ordered Al0.75Ga0.25P [P-43m] by HSE06@PBE -> computed band gap Eg 2.31 eV
LaMnCo [Imma] by PET-OMat-S (machine-learned potential) -> incompressibility 62 GPa
PFeO3 [P4mm], at 5 GPa by SCAN -> net magnetization 1.00 μB per atom
ordered Ta0.6Nb0.4N [Amm2], +1% biaxial strain in the (001) plane by PET-OMAD-S (machine-learned potential) -> ΔE vs. the undeformed cell 4.225 meV/atom, average in-plane stress (tensile positive) 6.406 GPa
GeSc2SeTe3 [Imm2] by PET-OMat-S (machine-learned potential) -> formation energy per atom -0.89 eV per atom
Cs4PdNiBi4 [C2/m] by WC -> volume 38.2 Å3/atom
PtSn3P2 [P1], -2.4% biaxial strain in the (001) plane, other dimensions held by DFT (PBE) -> computed band gap Eg 0.00 eV
aurivilliusite (Hg2OI), +1.6% uniaxial strain along [100], other dimensions held by PET-MAD-S 1.6+D3(BJ) (machine-learned potential) -> ΔE vs. the undeformed cell 2.191 meV/atom, uniaxial stress σ (positive in tension) 1.712 GPa
HfTiSn2O8 [P3m1], +1% uniaxial strain along [0001] by DFT (PBE) -> length of lattice vector a 6.205 Å, c-axis lattice parameter 10.30 Å, density 2.860 g cm⁻³, nearest-neighbor distance averaged over all atoms 1.884 Å, shortest Hf nearest-neighbour distance 1.924 Å, longest Hf–neighbour distance in the first coordination sphere 1.950 Å
FeAl [Pm-3m], -1% uniaxial strain along [001] by EAM (force field) -> volume 13.4 Å3/atom; vs lab value: unstrained FeAl (Pm-3m): volume 12.32 Å³/atom (diffraction)
Mg4Zn3O7 [R-3m], +2.4% biaxial strain in the (0001) plane by r2SCAN meta-GGA -> reciprocal of the direction-averaged inverse hole effective mass 1.357 m₀, ΔE vs. the undeformed cell 12.48 meV/atom, average in-plane stress (tensile positive) 8.476 GPa
Cd2ZnTe3 [I-4m2], at 3 GPa by DFT (PBEsol) -> volume 30.2 Å3/atom
hexagonal InN by DFT (PBEsol) -> volume 15.5 Å3/atom; vs lab value: volume 15.39 Å³/atom (diffraction)
TiIrSi [Pnma], +2.4% uniaxial strain along [010] by DFT (PBEsol) -> volume 14.4 Å3/atom
MgCdGe2P4 [I-4], -2.4% biaxial strain in the (001) plane by DFT (PBEsol) -> length of lattice vector a 5.596 Å, c-axis lattice parameter 11.03 Å, density 3.903 g cm⁻³, nearest-neighbor distance averaged over all atoms 2.368 Å, shortest Mg nearest-neighbour distance 2.493 Å, longest Mg–neighbour distance in the first coordination sphere 2.493 Å
Ga3PAs2 [P3m1], P3m1 order with 33% unlike pairs by DFT (PBEsol) -> length of lattice vector a 3.936 Å, c-axis lattice parameter 19.47 Å, density 4.958 g cm⁻³, nearest-neighbor distance averaged over all atoms 2.401 Å
PbFeO3 [Pm-3m] by BLYP -> computed band gap Eg 0.00 eV
ordered Al0.25Ga0.75N [P3m1], -2.25% uniaxial strain along [11-20] by DFT (PBEsol) -> lowest zone-center optical phonon frequency (negative if imaginary) 103.7 cm-1
calcite-type AlBO3 [R-3c], -1.5% biaxial strain in the (0001) plane by vdW-DF-C09 -> computed minimum direct band gap 5.924 eV
SnSi3 [P21/m], on the lattice of GeSi3 by DFT (PBEsol) (remark: doubtful) -> DOS near EF (about ±0.2 eV) 0.177 states/eV per atom
cubic ZrO2 [Fm-3m] by MACE-MPA-0 (machine-learned potential) -> volume 11.4 Å3/atom; vs lab value: volume 11.34 Å³/atom (diffraction)
PtAuNi2Si2 [P3m1], -1.5% biaxial strain in the (0001) plane by PET-OMAD-S (machine-learned potential) -> ΔE vs. the undeformed cell 4.574 meV/atom, average in-plane stress (tensile positive) -3.500 GPa
Mn5NiSnGe [Amm2] by MACE-MPA-0 (machine-learned potential) -> incompressibility 77 GPa
Hg4Cr2As3I3 [Pm], spins ferromagnetic by SCAN (remark: doubtful: it includes the strain energy of another functional's geometry) -> formation energy per atom -0.16 eV per atom